Computed values

Task: estimate the DFT-r2SCAN result for InGa2BP4 [Cm].
Answer: atomic volume 19 Å³ per atom

Q: What does vdW-DF3-opt2 give for In2GaAlSb4 [R3m]?
A: The atomic volume is 32 Å³ per atom.

Task: estimate the DFT (LDA) result for TlGaF6 [R-3, rhombohedral].
Answer: atomic volume 12 Å³ per atom

Task: estimate the vdW-DF2 result for Sr2SI2 [P-3m1].
Answer: atomic volume 40 Å³ per atom

Task: estimate the DFT-PBEsol result for Ta2Co [I4/mcm].
Answer: atomic volume 15 Å³ per atom
In experiments on Ta2Co (I4/mcm), the volume is 15.49 Å³/atom (diffraction).

Q: What does optB88-vdW give for MgSe [P42/mnm, tetragonal]?
A: The atomic volume is 28 Å³ per atom.

Q: What does DFT-PBEsol give for AgYSrSe3 [Cmcm, orthorhombic]?
A: The atomic volume is 25 Å³ per atom.

Task: estimate the DFT (LDA) result for Heusler Co2FeGe (-1.2% axial strain in the [110] direction).
Answer: atomic volume 11 Å³ per atom

Task: estimate the PET-OMAD-S (machine-learned potential) result for Al2B4N5As [R3].
Answer: atomic volume 9 Å³ per atom

Q: What does r2SCAN+rVV10 give for GeTeI [P-1, triclinic]?
A: The atomic volume is 36 Å³ per atom.

Task: estimate the rev-vdW-DF2 result for TiHfS4 [P-3m1, trigonal].
Answer: atomic volume 21 Å³ per atom

Task: estimate the PBEsol+D3(BJ) result for Ca4As2ClI [R-3m, rhombohedral].
Answer: atomic volume 26 Å³ per atom

Task: estimate the rVV10 result for δ-GaSe (-2% axial strain in the [1-100] direction).
Answer: atomic volume 25 Å³ per atom
In experiments on unstrained GaSe (P63mc), the volume is 24.41 Å³/atom (diffraction).

Q: What does PET-OMAD-S (machine-learned potential) give for IrO2 [P42/mnm, tetragonal] (biaxial ε_∥ = -2.4%, (110) plane)?
A: The atomic volume is 10 Å³ per atom.
In the lab, unstrained IrO2 (P42/mnm) shows a volume of 10.68 Å³/atom (diffraction).

Task: estimate the SevenNet-l3i5 (machine-learned potential) result for tetragonal perovskite NbKO3 (-2% axial strain in the [001] direction).
Answer: atomic volume 13 Å³ per atom
Experiment gives unstrained NbKO3 (P4mm) a volume of 12.98 Å³/atom (diffraction).

Task: estimate the DFT-PBEsol result for TiHfWO6 [P312, trigonal].
Answer: atomic volume 11 Å³ per atom

Q: What does DFT-HSE06 give for RuK2ClBr5 [I4mm, tetragonal]?
A: The atomic volume is 31 Å³ per atom.

Task: estimate the HISS result for Ni4SeO3 [I-42m, tetragonal].
Answer: atomic volume 12 Å³ per atom

Task: estimate the DFT-r2SCAN result for CuLa2PS5 [Ima2, orthorhombic].
Answer: atomic volume 21 Å³ per atom

Task: estimate the HSE06+D3(BJ) result for Hf3S3SeTe2 [P31m, trigonal].
Answer: atomic volume 24 Å³ per atom

Task: estimate the PET-MAD-S 1.6 (machine-learned potential) result for Zn4MgSe3Te2 [R3m, rhombohedral].
Answer: atomic volume 26 Å³ per atom

Task: estimate the DFT-r2SCAN result for Mn2La2O3S2 [I4/mmm, tetragonal] (remark: not the ground state).
Answer: atomic volume 17 Å³ per atom

Task: estimate the PET-OMat-S (machine-learned potential) result for Cu2CoLa [R3m, rhombohedral].
Answer: atomic volume 18 Å³ per atom

Task: estimate the DFT-r2SCAN result for InZn3LuO6 [R3m, rhombohedral].
Answer: atomic volume 13 Å³ per atom

Q: What does BEEF-vdW give for Pd3Sr2 [Immm, orthorhombic]?
A: The atomic volume is 25 Å³ per atom.

Q: What does DFT-PBEsol give for BiSnHgP [I212121, orthorhombic]?
A: The atomic volume is 30 Å³ per atom.

Task: estimate the MACE-MPA-0 (machine-learned potential) result for Cu9Au2Pt [P-3m1, trigonal].
Answer: atomic volume 13 Å³ per atom

Task: estimate the DFT-HSE06 result for Al3GaN2As2 [P3m1, trigonal].
Answer: atomic volume 16 Å³ per atom

Task: estimate the DFT-r2SCAN result for NaAlZrO4 [I-4].
Answer: atomic volume 16 Å³ per atom

Q: What does BEEF-vdW give for Cu2CaO3 [Pmmn, orthorhombic]?
A: The atomic volume is 13 Å³ per atom.

Task: estimate the DFT-PBEsol result for Zn3LiZr4 [P4/mmm, tetragonal].
Answer: atomic volume 18 Å³ per atom

Q: What does DFT-PBEsol give for Sn2BO3Br [P321]?
A: The atomic volume is 19 Å³ per atom.